Crystal, Space group, System, Method, Remark, Average volume per atom [A^3/atom], measured
Ge3Sn3S2Se4, P-3m1, -, DFT (PBEsol), -, 22.9, -
ZrNb2C2, R-3m, -, DFT (PBEsol), -, 13.4, -
TaTiGe2, Pmmm, -, DFT (PBEsol), -, 15.9, -
ZnCa2Sr, P4/mmm, -, r²SCAN+rVV10, -, 35.6, -
CdO, F-43m, -, DFT (PBEsol), -, 16.3, CdO (Fm-3m): volume = 12.95 Å³/atom (diffraction)
GaRe3, Fm-3m, -, r²SCAN-L, -, 14.7, -
SnLi2Cs2O4, C2/m, -, PBEsol+D3(BJ), -, 14.3, -
PdTiGe, P63/mmc, -, PET-OMAD-S (machine-learned potential), -, 14.9, "PdTiGe (P-62m): volume = 15.52 Å³/atom (293 K, diffraction)"
Tl2MgCaBrCl5, P1, -, r2SCAN meta-GGA, doubtful, 27.5, -
LaYPt2, Amm2, +1.6% biaxial strain in the (001) plane, DFT (PBEsol), -, 23.3, -
Bi2InAu3, I4/mmm, -, HSE06 hybrid DFT, -, 25.0, -
ordered Ga0.75Al0.25As0.25Sb0.25P0.5, Pmm2, -, r2SCAN meta-GGA, -, 22.9, -
beta-TeO3, -, -, r2SCAN meta-GGA, -, 11.5, volume = 11.27 Å³/atom (diffraction)
InSrN, P4/nmm, -, DFT (PBEsol), -, 20.3, -
CuCrSe2, R3m, at 10 GPa, MACE-MPA-0 (machine-learned potential), -, 17.6, CuCrSe2 (R3m) at ambient pressure: volume = 18.89 Å³/atom (diffraction)
kesterite-type SnZnCu2S4, -, [001] axis strained uniaxially by -1.5%, vdW-DF2, -, 22.2, "unstrained SnZnCu2S4 (I-4): volume = 20.02 Å³/atom (293 K, diffraction)"
Al2Ga3BAs6, P3m1, "biaxial ε∥ = -0.8%, (0001) plane", DFT-LDA, -, 20.6, -
stannite SnCdCu2Se4, I-42m, -, HSE06 hybrid DFT, -, 24.8, volume = 24.26 Å³/atom (diffraction)
Sc3Ru2Zn, P4/mmm, -, HSE06 hybrid DFT, -, 17.3, -
Al5GaSb6, P3m1, -, DFT (PBEsol), -, 29.1, -
Ga3MgBa, I-4m2, -, HSE06 hybrid DFT, -, 23.9, -
GdSnN, P4/nmm, at 0.5 GPa, HSE06 hybrid DFT, -, 22.7, -
ordered TaSi1.5Ge0.5C2, I-4m2, "biaxial ε∥ = -1.5%, (110) plane", HSE06 hybrid DFT, -, 13.4, -
Na2CsSbSe3S, Cm, -, PET-OMat-S (machine-learned potential), -, 34.1, -
MnTiF6, Fm-3m, -2% uniaxial strain along [111], MACE-MPA-0 (machine-learned potential), -, 16.3, -
RuNb2N, P-6m2, -, HSE06 hybrid DFT, -, 13.3, -
MoN2, P-6m2, -, r²SCAN+rVV10+SOC, -, 9.4, -
HfSe2, Pca21, -, r2SCAN meta-GGA, -, 22.9, -
Pb2AgLiI6, R3, under an applied pressure of 2 GPa, PET-OMat-S (machine-learned potential), -, 35.6, -
L12 Co3Ti, -, "biaxial ε∥ = +2.4%, (110) plane", r2SCAN meta-GGA, doubtful, 11.9, unstrained Co3Ti (Pm-3m): volume = 11.80 Å³/atom (diffraction)
AlNaS2, R-3m, -, r2SCAN meta-GGA, -, 17.8, -
W2Nb, Cmcm, +1.2% biaxial strain in the (100) plane, DFT-LDA, -, 16.2, -